Calculated properties

With PET-OMat-S (machine-learned potential), we obtain for PbPd₂Lu₂ (#127) a volume of 22 Å³ per atom. In experiments on it, the volume is 21.07 Å³/atom (diffraction). Calculations on a two-dimensional crystal of BiSbSeTe₂ (#160) (N = 2 layers) with HSE06 yield a calculated smallest direct gap of 0.752 eV. With PET-OMat-S (machine-learned potential), we obtain for a neutral germanium vacancy in Ni₆GeSi (#123) (vs. pure elements, 32 atoms/cell) a formation energy of 2.9 eV. With MACE-MPA-0 (machine-learned potential), we obtain for Tl3VSe3S (R3m) a formation energy of -0.6 eV per atom. With rev-vdW-DF2, we obtain for a two-dimensional crystal of GeBiSbTe₄ (#160) (1-layer slab) (remark: doubtful) an ionization energy of 5.2 eV. With RPBE, we obtain for the (111) surface of YSn3 (Pm-3m) (10.6 Å film) a calculated band gap of 0.0 eV. With r2SCAN, we obtain for Nb₂ScKO₆ (#123) a volume of 13 Å³ per atom. With PBE, we obtain for a magnesium substitutional on copper in stannite-type copper manganese tin sulfide (25% Mg doping) a lattice constant a of 5.586 Å, a lattice constant c of 11.03 Å, a mean distance from the doped site to its 4 nearest neighbours of 2.462 Å and a change in volume per atom of 4.005 %. Calculations on a gallium substitutional on nickel (site 3 of 3) in nickel orthotellurate (#146) (1/12 substitution) with PBEsol (remark: doubtful: the moment doesn't fit the electron count, so bands are partly filled on this k-mesh) yield a net spin moment of the cell of 5.474 μB and a largest spin moment on one atom of 1.424 μB. With PBE+D3(BJ), we obtain for wurtzite gallium phosphide (#186) a volume of 21 Å³ per atom. When GaP (F-43m) is measured, the volume is 20.24 Å³/atom (diffraction). With PBEsol, we obtain for a (010) slab of MoW₂GeSi₅ (#8) (film thickness 9.1 Å) a surface energy of 2.4 J/m². With PBE+D3, we obtain for a (100) slab of bismuth oxysulfide (#139) (film thickness 7.6 Å) an ionization energy of 5.1 eV.